First-principles data

Formula  Space group  Case  Theory  Remark  Result  experiment
La3Te2O  C2/m  -  MACE-MPA-0 (machine-learned potential)  -  volume 28 Å³/atom  -
In3GaSb4  P-4m2  -  GGA-PBEsol  -  bulk modulus 45 GPa  -
ZrCo2As2  I4/mmm  on the lattice of ZrCo2P2  r²SCAN  -  mean distance to the nearest neighbour 2.319 Å; mean distance from the As site to its 5 nearest neighbours 2.208 Å  -
HgZnSe2  P3m1  -  PET-OMAD-S (machine-learned potential)  -  lowest optical phonon at the zone centre (negative if imaginary) 19.79 cm⁻¹  -
Heusler FeCo2Ge  Fm-3m  uniaxial [110] strain of +2.4%  LAK  -  density of states within about 0.2 eV of the Fermi level 0.147 states/eV per atom; spin polarisation near the Fermi level 98.98 %; largest spin moment on one atom 3.136 μB  -
Zr2TaRu6In3  Cmmm  -  r²SCAN  -  volume 17 Å³/atom  -
Mg3HgTe4  P-43m  +3% uniaxial strain along [001]  r2SCAN+D3(BJ)  -  energy relative to the unstrained cell 2.164 meV/atom; uniaxial stress, positive in tension 0.740 GPa  -
TiTa4  R-3m  -2.4% (0001) biaxial strain  r²SCAN  -  lowest optical phonon at the zone centre (negative if imaginary) 93.12 cm⁻¹  -
AuCaBi  F-43m  -  HSEsol  -  volume 27 Å³/atom  volume 26.80 Å³/atom (diffraction)
NbVW  P-3m1  -  HISS  doubtful: it relaxed to a cell whose proportions differ from the given one's by over 8%  calculated band gap 0.0 eV  -
MgSnTe2  R-3m  2 GPa  HSE  -  volume 28 Å³/atom  -
LaAuGa2  R-3m  -  PET-MAD-S 1.6 (machine-learned potential)  without LO-TO splitting  highest zone-center phonon frequency 174 cm-1  -
ScTa5  P-62m  -  r²SCAN  -  density 13.72 g/cm³; mean distance to the nearest neighbour 2.933 Å; lattice constant a 5.189 Å; lattice constant c 4.929 Å; mean distance from the Ta site to its 12 nearest neighbours 2.998 Å  -
Ba2RhNbO6  Fm-3m  -  GGA-PBEsol  -  volume 13 Å³/atom  -
MgSe2  R-3m  -  LDA  -  volume 25 Å³/atom  -
Cd3Hg2Te5  R3m  -  PET-OMAD-S+D3(BJ) (machine-learned potential)  -  formation energy -0.2 eV/atom  -
AlBP2  Cm  -  PET-OMAD-S (machine-learned potential)  -  bulk modulus 110 GPa  -
Al3NO3  R-3m  -  HISS  -  calculated band gap 6.9 eV  -
Zn2HgPI3  Pm  -  LDA  doubtful: it includes the strain energy of another functional's geometry  formation energy -0.5 eV/atom  -
Rb2ZrCl2Br4  C2/m  uniaxial [010] strain of -1%  GGA-PBEsol  without LO-TO splitting  highest zone-center phonon frequency 303 cm-1  -
Hf2CS  R3m  -  GGA-PBEsol  doubtful  resistivity from phonons at 300 K (in the basal plane) 26.93 μΩ cm; resistivity from phonons at 300 K (along c) 52.20 μΩ cm; electron-phonon coupling constant λ 0.102; electrons' mean free path at 300 K 25.88 nm  -
TaNiP  P-6m2  -  r²SCAN  -  formation energy -0.7 eV/atom  -
zinc-blende MgSe  -  +1.2% (111) biaxial strain  GGA-PBEsol  -  energy relative to the unstrained cell 1.863 meV/atom; mean in-plane stress, positive in tension 0.968 GPa  -
CuNiSb2  P-3m1  -  GGA-PBEsol  -  resistivity from phonons at 300 K (in the basal plane) 7.376 μΩ cm; resistivity from phonons at 300 K (along c) 12.34 μΩ cm; electron-phonon coupling constant λ 0.296; electrons' mean free path at 300 K 13.68 nm  -